Calculated properties

| Crystal | Space group | Functional | Mean atomic volume [Å³/atom] | measured |
|---|---|---|---|---|
| BaSeO4 | I41/amd | DFT-PBEsol | 17.5 | BaSeO4 (Pnma): volume = 15.65 Å³/atom (diffraction) |
| K4CdAs2 | R-3m | DFT-r2SCAN | 38.4 | volume = 38.42 Å³/atom (diffraction) |
| Cs2AuBr | R3m | SCAN+rVV10 | 46.2 | - |
| VPd | P4/mmm | MACE-MPA-0 (machine-learned potential) | 14.2 | - |